Computed values

Calculations on Mg2ZnO3 (No. 71) (sheared by +2.4% between the [010] and [100] axes) with PBEsol yield a min. optical phonon freq. at Γ (imag. as negative) of 158.9 cm^-1, a Tr(κL)/3 at 300 K of 15.90 W/m-K and a lattice thermal conductivity (κxx + κyy + κzz)/3 at 300 K with one isotope per element of 16.29 W/m-K.
With PET-OMAD-S (machine-learned potential), we obtain for Cs2Te5 (No. 12) (remark: without LO-TO splitting) a maximum zone-center phonon frequency (no LO-TO splitting) of 139 cm^-1.
With r²SCAN, we obtain for ordered Na0.5Li0.5TaS2 (No. 164) (biaxial ε∥ = -0.5%, (0001) plane) (remark: without LO-TO splitting) a maximum zone-center phonon frequency (no LO-TO splitting) of 433 cm^-1.
Calculations on Nb2RuNi (P4/mmm) (on the lattice of W2RuNi) with HSE06 yield a theoretical bandgap energy of 0.00 eV.
With AM05, we obtain for NbWMo4 (No. 65) a theoretical bandgap energy of 0.00 eV.
With LDA, we obtain for TiZnAl (P-6m2) a formation energy from the elements of -0.35 eV per atom.
With HSE06, we obtain for Fe3Ge (No. 221) ((001) biaxial strain, ε∥ = +1.6%, ε⊥ = 0) a min. optical phonon freq. at Γ (imag. as negative) of 180.8 cm^-1.
Calculations on ZrRuNiAl (No. 216) with LDA yield a min. optical phonon freq. at Γ (imag. as negative) of 172.4 cm^-1.
With HSE06, we obtain for vacancy-ordered double perovskite Cs2TiBr6 a theoretical lowest direct band-gap energy E_dir of 2.877 eV.
Experiment gives MnAu2 (body-centred tetragonal, I4/mmm) a density of 15.33 g/cm³ (powder, Debye-Scherrer X-ray diffraction). Calculations on MnAu2 (No. 71) with r²SCAN yield a volumetric mass density of 14.85 g cm⁻³, a mean nearest-neighbor separation of 2.777 angstrom, a unit cell dimension a of 3.388 angstrom, a b-axis lattice constant of 3.392 angstrom, a cell parameter along the c axis of 8.738 angstrom and an average of the 12 shortest interatomic distances from the Au site of 2.925 angstrom.
With PET-OMat-S+D3(BJ) (machine-learned potential), we obtain for RbLi5Bi2 (P3m1) (remark: without LO-TO splitting) a maximum zone-center phonon frequency (no LO-TO splitting) of 440 cm^-1.
In experiments on NbRh (P4/mmm), the volume is 15.38 Å³/atom (diffraction). With MACE-MPA-0 (machine-learned potential), we obtain for NbRh (No. 221) an atomic volume of 16.6 Å³ per atom.
Experimentally, MoB2 (hexagonal, P6/mmm) has a formation enthalpy of -96.2 kJ/mol (298 K). Calculations on MoB2 (No. 194) with PET-OMat-S (machine-learned potential) yield a formation energy from the elements of -0.44 eV per atom.
Calculations on Nb2B (No. 160) with HSE12s yield a theoretical bandgap energy of 0.00 eV.
With LDA, we obtain for Mg2AgInTe4 (No. 121) a theoretical bandgap energy of 1.08 eV.
With PBEsol, we obtain for MgCdO2 (Pmmn) a total (electronic + ionic) dielectric constant of 20.4.